Simulation summary

[r2SCAN+U] Cs2FeScO4 [F-43m]: mean atomic volume = 21.2 A^3/atom
[HSE06 hybrid DFT] Zr2Mg3F14 [C2/m]: calculated band gap = 7.30 eV
[DFT (PBE)] NiS3 [P1]: mass density = 2.63 g/cm³, energy relative to the most stable decomposition products = 31 meV atom⁻¹, E_coh = 3.68 eV per atom
[r2SCAN meta-GGA] UNBr [P4/nmm] (remark: the magnetic order is undecided): total magnetic moment per atom = 0.67 μB/atom
[DFT (PBE)] Ba2SeIBr [P2_1/m]: mean atomic volume = 46.9 A^3/atom
[r2SCAN meta-GGA] FeZrSiH [P4/mmm]: total magnetic moment per atom = 0.00 μB/atom
[r2SCAN meta-GGA] TiSc2O5 [Cmcm]: ΔH_f = -3.66 eV per atom
[DFT (PBE)] Ti9O [P-1]: ΔH_f = -0.55 eV per atom
[r2SCAN meta-GGA] Al3Ba4B3O13 [P-43n]: total magnetic moment per atom = 0.00 μB/atom
[r2SCAN+U+rVV10 fit to orders, Monte Carlo] RbMnBr3 [Pm-3m]: Néel point from a spin-model fit to magnetic orders = 79 K [measured: RbMnBr3 (CsNiCl3 type, P63/mmc): Néel temperature 8.8 K]
[r2SCAN+rVV10] CaBaP6 [Cm]: total magnetic moment per atom = 0.00 μB/atom
[DFT (PBE)] ThCs2Br6 [Fm-3m]: ΔH_f = -1.87 eV per atom
[DFT (PBE)] Os2LaB2 [Fddd]: total magnetic moment per atom = 0.00 μB/atom
[DFT (PBE)] RuCrAs [Pnma]: maximum on-site magnetic moment = 2.79 μ_B, saturation magnetisation μ_0M_s = 0.00 T, unsigned degree of spin polarisation at E_F = 0.0 %, lowest energy among non-FM spin configurations, referenced to FM = -180 meV per magnetic atom
[r2SCAN+rVV10] Ga2Ca5As6 [Pbam]: mean atomic volume = 23.6 A^3/atom [measured: volume 23.90 Å³/atom (diffraction)]
[DFT (PBEsol)] NiCo2S4 [Imma]: mean atomic volume = 13.8 A^3/atom
[r2SCAN meta-GGA] GdB3O6 [C2/c]: mass density = 4.84 g/cm³, energy relative to the most stable decomposition products = 2 meV atom⁻¹, E_coh = 6.91 eV per atom
[r2SCAN+U+rVV10] Rb4Cr3Cl10 [P-1] (remark: the magnetic order is undecided): total magnetic moment per atom = 0.24 μB/atom
[r2SCAN meta-GGA] LiHgAsO4 [I-4]: ΔH_f = -1.34 eV per atom
[r2SCAN meta-GGA] AlLiO2 [I-42d]: ΔH_f = -2.94 eV per atom [measured: AlLiO2 (P41212): formation enthalpy -1190 kJ/mol (298 K, Kubaschewski's thermochemical tables)]
[r2SCAN meta-GGA] UOS [P4/nmm]: mass density = 9.52 g/cm³, E_coh = 6.58 eV per atom [measured: density 9.644 g/cm³ (tetragonal)]
[r2SCAN+U] Lu2NiIrO6 [P21/c]: mean atomic volume = 11.0 A^3/atom
[HSEsol] CsBi2Br7 [P42/m]: calculated band gap = 3.85 eV
[r2SCAN meta-GGA] PbTlPd9Mg [I4mm]: total magnetic moment per atom = 0.00 μB/atom
[r2SCAN meta-GGA] Al2RuFe [I4/mmm]: mass density = 6.70 g/cm³, energy relative to the most stable decomposition products = 109 meV atom⁻¹, E_coh = 5.01 eV per atom, total DOS at the Fermi energy = 0.65 per eV per atom
[r2SCAN+rVV10] Fe3Bi2Na2F17 [P-1]: shear modulus of elasticity = 22 GPa, Young's modulus = 56 GPa
[r2SCAN+rVV10] RbF3 [R-3m]: mass density = 3.72 g/cm³, energy relative to the most stable decomposition products = -28 meV atom⁻¹, E_coh = 2.49 eV per atom
[r2SCAN+DMFT on the frontier bands at 600 K] VLiO2 [I4_1/amd], bands: r2scan, kelvin: 600: instantaneous m_loc along one axis (DMFT, frontier bands) = 1.99 μ_B
[r2SCAN meta-GGA] FeZrSb [Pnma]: total magnetic moment per atom = 0.00 μB/atom
[HSE06 hybrid DFT] Be2BrCl3 [Pc]: ΔH_f = -1.42 eV per atom
[r2SCAN+rVV10] cubic HfEuO3: mass density = 9.11 g/cm³, energy relative to the most stable decomposition products = 65 meV atom⁻¹, E_coh = 7.15 eV per atom
[r2SCAN meta-GGA] YCo3Ni2 [P6/mmm]: shear modulus of elasticity = 42.9 GPa, Young's modulus = 116 GPa